According to HSE06, Cd2Ga5As5I4 in No. 44 has a calculated E_g (direct) of 0.74 eV.
According to HSE06, zircon-type HfSiO4 has a calculated E_g (direct) of 7.63 eV.
According to r²SCAN, Rb2PtH3Br3 in No. 157 has a calculated E_g (direct) of 4.06 eV.
At the HSE06 level, GaAl2N3 in No. 156 shows a calculated E_g (direct) of 4.13 eV. In experiments on GaAl2N3 (alloy, P63mc), the band gap is 4.87 eV (film, optical transmittance and reflectance).
According to r2SCAN+rVV10, In3AlSe5S in P31 has a calculated E_g (direct) of 1.90 eV.
According to r2SCAN+rVV10, AuInS2 in R-3m has a calculated E_g (direct) of 1.51 eV.
At the HSE06 level, BaBeS2 in No. 122 shows a calculated E_g (direct) of 3.08 eV.
At the HSE06 level, CsTi2O3F3 in No. 216 shows a calculated E_g (direct) of 5.54 eV, a density ρ of 4.06 g/cm3 and a signed distance to the hull of all other phases (positive above) of 11 meV atom⁻¹.